First-principles data

compound	symmetry	case	method	remark	result	experiment
HfZr₃O₈	Amm2	neutral Va_O (site 2 of 6), 24 atoms per supercell	r2SCAN	-	theoretical max. energy gap near EF 2.929 eV; theoretical energy separation between the highest filled and lowest empty states 1.361 eV	-
(010) WMoIn₂As₂ surface	C2/m	8.3 Å slab	optB86b-vdW	-	vacuum work function 4.30 eV	-
antifluorite Li₂S	Fm-3m	-	MACE-MPA-0 (machine-learned potential)	-	average volume per atom 15.7 A^3/atom	volume 15.62 Å³/atom (diffraction)
InGaAl₂O₆	Cm	-	PBE	-	average volume per atom 11.2 A^3/atom	-
Ti₄PdPt₃Sn₃Si	R3m	-	r2SCAN	-	ρ 9.233 g cm⁻³; mean nearest-neighbor separation 2.601 Å; cell length a 8.633 Å; cell parameter along the c axis 10.59 Å; mean bond length at the Sn site for 4-fold coordination 2.685 Å; mean bond length at the Si site for 4-fold coordination 2.531 Å	-
MgTe	Fm-3m	(001) surface, 14.9 Å film	PBE+D3	-	conduction band minimum below the vacuum level 4.46 eV	-
(10-10) hcp Tc surface	P6₃/mmc	9.4 Å slab	PBE	doubtful: it includes the strain energy of another functional's geometry	surface energy γ 2.51 J/m2	-
Ru₃Pt	Imm2	-	MACE-MPA-0 (machine-learned potential)	-	ΔEf 0.05 eV atom⁻¹	-